DFT results

## Zn5Hg2S5Te2 [R3m, rhombohedral]
PET-OMat-S (machine-learned potential) results
frequency of the lowest Γ-point optical mode (negative values denote imaginary frequencies): 21.48 cm^-1

## HfInSn [Cmcm]
HSE06 results
remark: doubtful: the k-mesh, or the interpolation on it, may be too coarse
mean density of states in a window of roughly ±0.2 eV centred on E_F: 0.413 states/eV per atom

## BiZr2NaTe2 [R-3m, rhombohedral], at 3 GPa
r²SCAN results
frequency of the lowest Γ-point optical mode (negative values denote imaginary frequencies): 77.80 cm^-1

## Pb2Zn3CdO6 [C2]
HSE06 results
density: 8.488 g/cc
mean nearest-neighbour distance: 2.116 Å
cell parameter a: 5.481 Å
lattice constant b: 10.96 Å
lattice constant c: 5.486 Å
conventional unit-cell parameter β: 103.5 degrees

## AgTi2 [I4/mmm, tetragonal], -2% uniaxial strain along [100]
GAM results
V/N: 17.6 Å3/atom

## Hf2N2Te [Immm, orthorhombic]
PBEsol results
remark: without LO-TO splitting
top zone-centre optical mode: 661 cm^-1

## CaGeF6 [Fm-3m, cubic]
PBEsol results
electron effective mass m*: 0.71 m0

## LuAl2GaN4 [Pmm2]
HSE06 results
calculated band gap E_g: 3.41 eV

## GaAgPt2 [P4/mmm, tetragonal]
PBEsol results
ΔE_f: -0.40 eV/atom

## NiIr2Ba [R-3m, rhombohedral]
PBEsol results
V/N: 22.5 Å3/atom

## Cu2Ru2YC [P4/mmm, tetragonal]
r2SCAN+SOC results
ΔE_f: -0.13 eV/atom

## LuGe2NbO8 [I-4, tetragonal]
HSE06 results
V/N: 10.4 Å3/atom

## NiIr [P4/mmm, tetragonal], on the lattice of IrRh
PBEsol results
mean density of states in a window of roughly ±0.2 eV centred on E_F: 1.534 states/eV per atom
average v_F: 3.092 10⁵ m/s
maximum local spin moment: 0.000 Bohr magnetons
direction-averaged Drude plasma frequency: 6.543 eV
ħω_p,ab: 6.881 eV
c-axis Drude plasma frequency: 5.809 eV

## Sc2Te [I4/mmm, tetragonal], -3% biaxial strain in the (001) plane
PET-OMat-S (machine-learned potential) results
V/N: 22.1 Å3/atom

## SrSi2 [P-3m1]
r²SCAN results
mean density of states in a window of roughly ±0.2 eV centred on E_F: 0.173 states/eV per atom
average v_F: 6.454 10⁵ m/s
direction-averaged Drude plasma frequency: 2.934 eV
ħω_p,ab: 3.156 eV
c-axis Drude plasma frequency: 2.429 eV
⟨ρλ⟩ (orientational average): 40.11 10⁻¹⁶ Ω m²

## SiC3O8 [C2]
LDA results
direction-averaged hole mass m_h (harmonic mean): 1.710 m0
Γ-point frequency of the computational cell's topmost phonon branch: 1245 cm^-1
mixing energy relative to SiO2 and CO2 in the P41212 structure: 27.64 meV per atom

## TaHfCN [Pmma, orthorhombic], on the lattice of HfZrCN
HSE06 results
mean density of states in a window of roughly ±0.2 eV centred on E_F: 0.177 states/eV per atom

## NiMgO2 [I41/amd, tetragonal]
PBEsol results
remark: not the ground state
magnetic moment: 0.43 μB/atom

## WSc6O12 [R-3, rhombohedral]
r2SCAN+D3(BJ)-ATM results
remark: doubtful: it includes the strain energy of another functional's geometry
ΔE_f: -3.61 eV/atom
measured: formation enthalpy -6577.2 kJ/mol

## ordered Ba0.75Ca0.25S [P4/mmm, tetragonal]
PBEsol results
elastic stiffness c33: 108.9 GPa
elastic stiffness c44: 19.72 GPa
Poisson's ratio (Voigt–Reuss–Hill average): 0.261
polycrystalline longitudinal sound velocity: 4.579 km/s
shear sound speed (polycrystalline): 2.605 km/s
Debye temperature (elastic): 278.3 K

## Zn2MgO3 [I-4m2, tetragonal]
PBEsol results
V/N: 11.8 Å3/atom

## PdNiHfMg [Cmm2, orthorhombic]
r2SCAN+rVV10 results
ΔE_f: -0.48 eV/atom

## Pt2CuZn5 [I4/mmm]
MACE-MPA-0 (machine-learned potential) results
B_0: 134 GPa

## SrAlInSnO6 [R3]
RPA@r2SCAN results
mixing energy relative to SrIn2SnO6 and SrAl2SnO6 in the R3 structure: 3.066 meV per atom

## NbKO3 [Amm2, orthorhombic], -2.4% biaxial strain in the (001) plane
r²SCAN results
remark: without LO-TO splitting
top zone-centre optical mode: 645 cm^-1
measured: unstrained NbKO3 (orthorhombic perovskite, Amm2): highest zone-centre phonon 600 cm⁻¹ (ceramic, 300 K, Raman)

## Mg2Si [Fm-3m, cubic], +1% biaxial strain in the (111) plane
r²SCAN results
E(ε) − E(0): 1.827 meV per atom
average in-plane stress (σ_xx + σ_yy)/2 (tensile > 0): 1.361 GPa

## Al3NPAs [Imm2, orthorhombic], -0.5% uniaxial strain along [010]
PBEsol results
E(ε) − E(0): 0.180 meV per atom
σ_uniaxial (tensile > 0): -0.688 GPa

## Bi3Y3La3Te2Se [Cm, monoclinic]
r²SCAN results
V/N: 32.0 Å3/atom

## TiMo3S4Te4 [P3m1], +1% uniaxial strain along [11-20]
rVV10 results
mean density of states in a window of roughly ±0.4 eV centred on E_F: 0.397 states/eV per atom
E(ε) − E(0): 0.620 meV per atom
σ_uniaxial (tensile > 0): 0.959 GPa

## CsF3 [R-3m, rhombohedral]
r²SCAN results
remark: doubtful
direction-averaged hole mass m_h (harmonic mean): 5.972 m0

## ZnTe [F-43m], +2.4% uniaxial strain along [001]
PET-OMat-S (machine-learned potential) results
E(ε) − E(0): 1.819 meV per atom
σ_uniaxial (tensile > 0): 0.834 GPa

## CuPtCo [P4/nmm, tetragonal]
r2SCAN-L results
V/N: 12.9 Å3/atom